Computed values

When potassium hexafluorotitanate (K<sub>2</sub>TiF<sub>6</sub>) in P-3m1 (sheared by +1.5% between the [11-20] and [1-100] axes) is calculated with HSEsol, the calculated lowest direct bandgap is 7.115 eV. Experiment gives unstrained Zn3In2S6 (P3m1) a band gap of 2.8 eV (optical absorption). When Zn<sub>3</sub>In<sub>2</sub>S<sub>6</sub> in P3m1 (under biaxial strain of +3.6% in the (0001) plane) is calculated with r2SCAN+D4, the calculated lowest direct bandgap is 0.730 eV. When NaCl-type sodium hydride ((001) plane strained biaxially by +1%, remaining dimensions unchanged) is calculated with HSE06@PBE, the calculated lowest direct bandgap is 5.757 eV. In the lab, unstrained WO3 (P21/c) shows a smallest direct gap of 3.5 eV (direct optical gap, photoelectrochemical). We ran HSE06@PBE on tungsten trioxide (WO<sub>3</sub>) in Cmcm (under uniaxial strain of -2% in the [100] direction) and found that its calculated lowest direct bandgap is 3.117 eV.